First-principles data

As measured, unstrained AlFeCo2 (Heusler, Fm-3m) has a saturation moment per atom of 1.3 μB (polycrystal, 4.2 K, SQUID magnetometry). According to HISS, cubic AlFeCo2 (Fm-3m) (-2% biaxial strain in the (001) plane) has a total magnetic moment per atom of 1.3 Bohr magnetons per atom. In the lab, unstrained AlCoMn2 (F-43m) shows a saturation moment per atom of 0.4875 μB (polycrystal, 5 K, SQUID). According to WC, cubic AlCoMn2 (F-43m) (+1% uniaxial strain along [001]) has a total magnetic moment per atom of 1.9 Bohr magnetons per atom. Experiment gives FeGe (B20, P213) a saturation moment per atom of 0.5 μB (bulk, field-saturated helimagnet). According to WC, hexagonal FeGe (P6/mmm) has a total magnetic moment per atom of 0.7 Bohr magnetons per atom. According to r2SCAN+SOC, MnB4 (Pnnm) has a total magnetic moment per atom of 0.1 Bohr magnetons per atom. According to r2SCAN, tetragonal Ru2Si3 (I4/mmm) has a total magnetic moment per atom of 0.3 Bohr magnetons per atom. At the WC level, Ag2Pd2Ni (P2/m) shows a total magnetic moment per atom of 0.1 Bohr magnetons per atom. At the LAK level, orthorhombic Co3Ta (Fmmm) shows a total magnetic moment per atom of 0.8 Bohr magnetons per atom. At the PBEsol level, hexagonal VSe (P63/mmc) (-2.4% biaxial strain in the (0001) plane) (remark: not the ground state) shows a total magnetic moment per atom of 0.9 Bohr magnetons per atom. Measurements on MnAu2 (tetragonal, I4/mmm) find a saturation moment per atom of 1.16 μB (in a saturating field, field-induced ferromagnetic state, extrapolated to infinite field and 0 K, magnetization). At the r2SCAN level, monoclinic MnAu2 (C2/m) shows a total magnetic moment per atom of 1.4 Bohr magnetons per atom. At the WC level, CuMnAs (P4/nmm) (-3% biaxial strain in the (001) plane) (remark: not the ground state) shows a total magnetic moment per atom of 0.8 Bohr magnetons per atom. According to r2SCAN, monoclinic FeRbTe2 (C2/c) has a total magnetic moment per atom of 0.0 Bohr magnetons per atom. In experiments on Co0.25Pt0.75 (Pm-3m), the saturation moment per atom is 0.7 μB. At the LDA level, tetragonal Pt3Co (I4/mmm) shows a total magnetic moment per atom of 0.7 Bohr magnetons per atom. At the PBEsol+SOC level, rhombohedral PdFe7 (R-3m) shows a total magnetic moment per atom of 2.3 Bohr magnetons per atom. According to LDA, trigonal InAg2PdCo (P3m1) has a total magnetic moment per atom of 0.3 Bohr magnetons per atom. According to HSE06, triclinic AlTiIn2Sb2P2 (P1) has a total magnetic moment per atom of 0.1 Bohr magnetons per atom. In the lab, CrTe (P63/mmc) shows a saturation moment per atom of 1.23 μB (B8_1 (NiAs type), given as 2S). According to r2SCAN, NiAs-type CrTe has a total magnetic moment per atom of 2.0 Bohr magnetons per atom. At the PBEsol+SOC level, CuCoP (P4/nmm) shows a total magnetic moment per atom of 0.0 Bohr magnetons per atom. At the TPSS level, hexagonal TiAs (P-6m2) (-1% biaxial strain in the (0001) plane) shows a total magnetic moment per atom of 0.4 Bohr magnetons per atom. According to TPSS, MnRh2Al3 (P4/mmm) (+3% biaxial strain in the (110) plane, other dimensions held) has a total magnetic moment per atom of 0.4 Bohr magnetons per atom. According to mBEEF, rhombohedral SnMn3Nb2 (R-3m) has a total magnetic moment per atom of 1.0 Bohr magnetons per atom. According to BEEF-vdW, Ag2CoBr4 (I-42m) has a total magnetic moment per atom of 0.4 Bohr magnetons per atom. According to LDA, monoclinic Ni4Co4RuCu (P2/m) has a total magnetic moment per atom of 0.9 Bohr magnetons per atom. At the HSE06 level, tetragonal V2Ba2Se2OF2 (I4/mmm) (+1.5% uniaxial strain along [100], other dimensions held) (remark: not the ground state) shows a total magnetic moment per atom of 0.7 Bohr magnetons per atom. At the WC level, orthorhombic CdFe3 (Cmmm) (remark: doubtful: a reported test of magnetic order or of stability may not show what is said of it) shows a total magnetic moment per atom of 1.9 Bohr magnetons per atom.